## Fe$_{6}$MnPdPt$_{2}$ (P4mm), uniaxial [001] strain of +0.5%
GGA-PBEsol results
lattice constant a: 2.700 Å
lattice constant c: 16.90 Å
density: 11.95 g/cm³
mean distance to the nearest neighbour: 2.525 Å
shortest distance from Mn to its first shell of neighbours: 2.396 Å
longest distance from Mn to its first shell of neighbours: 2.397 Å

## C$_{2}$ErZr (R-3m)
r²SCAN results
net moment: 0.75 μB/atom

## B$_{2}$NP (P-6m2)
rev-vdW-DF2 results
bulk modulus: 89 GPa

## Pb2ZrTiO6 (I4mm)
HSEsol results
theoretical band gap: 3.63 eV

## AlBN$_{2}$ (Amm2), pressurized to 2 GPa
optB88-vdW results
hole mass (harmonic mean over directions): 1.127 m_e

## TaAsCl (P63mc)
DFT-LDA results
density of states within about 0.4 eV of the Fermi level: 0.582 states/eV per atom

## ordered SrZr$_{0.5}$Hf$_{0.5}$O$_{3}$ (I4/m), +1.5% (110) biaxial strain
PET-OMat-S (machine-learned potential) results
volume: 14.4 Å³/atom

## Si$_{4}$Ti$_{3}$V (Pmmm)
PET-OMat-S (machine-learned potential) results
volume: 14.2 Å³/atom

## η2-AlCu, -2.4% (001) biaxial strain
PW91 results
theoretical band gap: 0.00 eV
measured: unstrained AlCu (C2/m): band gap = 0 eV (metallic, no gap)

## PtSi (P63mc)
GGA-PBEsol results
volume: 18.8 Å³/atom
measured: PtSi (Pnma): volume = 14.79 Å³/atom (diffraction)

## ZnSnO2 (P4mm)
PBE+D3 results
remark: doubtful
mean electron mass: 0.32 m_e

## Co$_{3}$Cu$_{3}$FeMo (P-4m2)
EAM (force field) results
volume: 12.1 Å³/atom

## L10 iron platinum (P4/mmm), -0.5% (001) biaxial strain
GGA-PBE results
theoretical band gap: 0.00 eV

## FeMnNi$_{6}$ (P4/mmm)
r²SCAN results
density of states within about 0.2 eV of the Fermi level: 0.493 states/eV per atom
spin polarisation near the Fermi level: -46.46 %
largest spin moment on one atom: 3.754 μB

## palladium diselenide (PdSe$_{2}$) (Pa-3), (110) biaxial strain, ε$_{∥}$ = +1.5%, ε$_{⊥}$ = 0
GGA-PBEsol results
density of states within about 0.4 eV of the Fermi level: 0.585 states/eV per atom
energy relative to the unstrained cell: 5.833 meV/atom
mean in-plane stress, positive in tension: 2.988 GPa

## ordered Ba$_{0.5}$Sr$_{0.5}$HfO$_{3}$ (P4/mmm), uniaxial [110] strain of -2.4%
GGA-PBEsol results
hole mass (harmonic mean over directions): 1.171 m_e
energy relative to the unstrained cell: 3.588 meV/atom
uniaxial stress, positive in tension: -5.668 GPa

## ordered Sn$_{0.5}$Ge$_{0.5}$O$_{2}$ (Pmn2$_{1}$), -0.8% (001) biaxial strain
PET-OMat-S (machine-learned potential) results
volume: 11.1 Å³/atom

## wurtzite AlN (P63mc)
GGA-PBE results
mean electron mass: 0.29 m_e

## MoNb$_{3}$O$_{8}$ (C222), uniaxial [001] strain of -0.75%
GGA-PBEsol results
lattice constant a: 5.679 Å
lattice constant b: 8.580 Å
lattice constant c: 5.622 Å
density: 6.094 g/cm³
mean distance to the nearest neighbour: 1.982 Å
shortest distance from O to its first shell of neighbours: 1.943 Å

## Bi$_{3}$Sb (Pm)
GGA-PBEsol results
shortest distance from Sb to its first shell of neighbours: 2.998 Å
longest distance from Sb to its first shell of neighbours: 3.003 Å

## GeP$_{4}$Si$_{2}$Zn (I-4)
RPBE results
remark: doubtful: it includes the strain energy of another functional's geometry
energy of formation: -0.04 eV/atom

## Cr$_{2}$S$_{4}$Ti (C2/m), uniaxial [001] strain of +2%
GGA-PBEsol results
net moment: 0.85 μB/atom

## LiMnO$_{4}$Rh (Imma), +2% [100] uniaxial strain, lateral dimensions fixed
r²SCAN results
net moment: 0.43 μB/atom

## BiO$_{6}$Pb$_{2}$Sc (Fm-3m)
GGA-PBEsol results
density: 9.022 g/cm³
mean distance to the nearest neighbour: 2.231 Å
lattice constant a: 8.256 Å
mean distance from the Bi site to its 6 nearest neighbours: 2.071 Å